First-principles data

Calculations on the (001) surface of rock-salt LuBi (space group Fm-3m) (9.2 Å film) with r2SCAN yield a density of states N(E) averaged over approximately E$_{F}$ ± 0.2 eV of 0.107 states/eV per atom.
Calculations on MoSi2-type Hf$_{2}$Cu (-1% biaxial strain in the (001) plane) with PBEsol yield a density of states N(E) averaged over approximately E$_{F}$ ± 0.4 eV of 0.578 states/eV per atom.
With PBEsol, we obtain for a neutral vacancy on the phosphorus sublattice (site 4 of 4) in monoclinic In$_{2}$GaAl$_{3}$P$_{6}$ (space group Cm) (36-atom cell, μ$_{i}$ = μ$_{i}$(pure element)) (remark: doubtful: it includes the strain energy of another functional's geometry) a ΔE$_{f}$ of 2.99 eV.
Calculations on hexagonal V$_{2}$WC$_{3}$ (space group P$\bar{6}$2c) with PBEsol yield a formation energy from the elements of -0.17 eV per atom.
Calculations on a (11$\bar{2}$0)-oriented rhombohedral Hg$_{4}$ZnS$_{5}$ surface (space group R3m) (8.3 Å thick film) with PBE yield a valence band maximum below the vacuum level of 5.73 eV.
Calculations on the (1 0 1) facet of tetragonal InTe (indium(II) telluride) (space group I4/mcm) (10.7 Å thick film) with LDA yield a work function Φ of 4.47 eV.
With LAK, we obtain for Sn substituting for Ga in Ga2Te5 (space group I4/m) (1 in 8) (remark: doubtful: it includes the strain energy of another functional's geometry) a substitution energy E$_{sub}$ of 1.30 eV.
With LDA, we obtain for a (001) slab of HfC (hafnium(IV) carbide) (thickness of about 12 Å, with substitution of the outermost Hf by V) a work function Φ of 4.82 eV.
With WC, we obtain for a (11$\bar{2}$0)-oriented trigonal Zn$_{2}$SeTe surface (space group P3m1) (8.2 Å thick film) (remark: doubtful: it includes the strain energy of another functional's geometry) a surface energy γ of 0.27 J m⁻².
Calculations on a neutral vacancy on the nickel sublattice in rhombohedral NiAu (space group R$\bar{3}$m) (32 atoms per supercell) with PBE yield a largest on-site spin moment of 0.567 μB.
With MACE-MPA-0+D3(BJ) (machine-learned potential), we obtain for a neutral O vacancy in Si2N2O (space group Cmc21) (30-atom cell, from the pure elements) a ΔE$_{f}$ of 6.14 eV.
With PET-OMat-S+D3(BJ) (machine-learned potential), we obtain for rhombohedral Sb$_{2}$Te$_{3}$ (diantimony tritelluride) (space group R$\bar{3}$m) a volume of 31.9 Å³/atom. Experiment gives Sb2Te3 (R-3m) a volume of 31.24 Å³/atom (diffraction).
Calculations on boron incorporated on the silicon sublattice (next to 3 Si and 1 Sn) in rhombohedral SnSi$_{3}$ (space group R3m) (site fraction 1/21) with PBEsol yield a lattice parameter along the a axis of 3.964 Å, a unit-cell edge length c of 19.85 Å, an average bond length at the dopant site (4 nearest neighbors) of 2.160 Å and a change in average atomic volume of -3.540 %.
Calculations on rhombohedral InMnPCl (space group R3m) with LDA yield a magnetic moment of 0.76 Bohr magnetons per atom.
Calculations on a 2D slab of molybdomenite (lead(II) selenite) (2 ML) with LDA yield a CBM depth below vacuum of 3.09 eV.
With r2SCAN, we obtain for a (11$\bar{2}$0)-oriented wurtzite magnesium selenide surface (space group P6$_{3}$mc) (4.2 Å thick film) a calculated E$_{gap}$ of 3.73 eV. Measurements on bulk MgSe (zincblende, F-43m) find a band gap of 4.0 eV.